DFT results

BiKO2 (C2/c) was studied in DFT-r2SCAN, where its electronic permittivity by r2SCAN equals 4.08.
dizirconium carbide (P-3m1) was studied in DFT-r2SCAN, where its energy of formation equals -0.69 eV/atom.
Within r²SCAN+rVV10, a (001)-oriented Au4Na2Sc3 surface (I4/mmm) is found to have a surface energy of 0.29 J/m2.
ZnMo2O7 (P21) was studied in DFT-r2SCAN, where its volume equals 16.9 Å³/atom.
A H interstitial (H_{i}) in Ni2Sc2Sn (P4/mbm) was studied in DFT-r2SCAN, where its binding energy of one added H atom equals 0.57 eV, its volume that one added H atom takes up equals 1.8 Å³ and its change of the cell's net moment with one H atom added equals 0.00 μB.
Within DFT-r2SCAN, thorium nitride bromide (P4/nmm) is found to have an electronic permittivity by r2SCAN of 5.71.
Within vdW-DF3-opt2, PdS6Cl2 (R-3m) (no spin) is found to have a density of 2.43 g/cm³.
Within r²SCAN+rVV10, the (001) surface of Nb3Au2 (I4/mmm) is found to have a work function of 4.82 eV.
Within r²SCAN+rVV10, Ac3SbSe3 (C2) is found to have a net moment of 0.00 μB/atom.
Within r²SCAN+rVV10, NbO2I (Pnma) is found to have a density of 5.42 g/cm³, an energy above competing phases of -20 meV/atom and a cohesive energy of 5.71 eV/atom.
Ag(100)|MgO|NiO at +0.25% strain was studied in VASP (PBE+U), where its work function equals 3.71 eV, its ordering energy equals 46.1 meV and its work of separation equals 0.360 J/m².
KIO3 (R3c) was studied in G₀W₀@r²SCAN (with r²SCAN's spin-orbit coupling added), where its theoretical least direct gap by G0W0 with spin-orbit coupling equals 5.11 eV and its theoretical excess of the least direct gap over the band gap by G0W0 with spin-orbit coupling equals 0.00 eV.
Within DFT-r2SCAN, sodium nitrite (P21/c) is found to have a density of 2.21 g/cm³ and a cohesive energy of 3.81 eV/atom. Experimentally, NaNO2 (phase not stated) has a density of 2.168 g/cm³ (273 K, orthorhombic).
4H-SiC, doped with 10^20.23 cm⁻³ Ga, grown at 2200 °C with anion share 1 was studied in VASP (PBEsol with hybrid band edges), where its acceptor level equals 0.454 eV, its log10 of the solubility per cm³ equals 19.47 and its supersaturation equals 0.598 eV.
Within DFT-HSE06, thorium oxyselenide (P4/nmm) is found to have a theoretical least direct gap of 1.58 eV. Experiment gives it a band gap of 1.65 eV (single crystal, single-crystal optical absorption).
Within DFT-r2SCAN, LiGdCu2P2 (P-3m1) (remark: the magnetic order is undecided) is found to have a largest atomic moment of 7.01 μB, a magnetisation of 0.90 T, a size of the spin polarisation at Fermi level of 61 % and a lead of parallel spins over the best other order of 2 meV per magnetic atom.